Calculated properties

1. rock-salt GaAs [Fm-3m]: LAK mean atomic volume 19.7 Å³ per atom [measured: GaAs (F-43m): volume = 22.59 Å³/atom (diffraction)]
2. luzonite-type Al0.25Ga0.75As: GGA-PBEsol mean atomic volume 22.7 Å³ per atom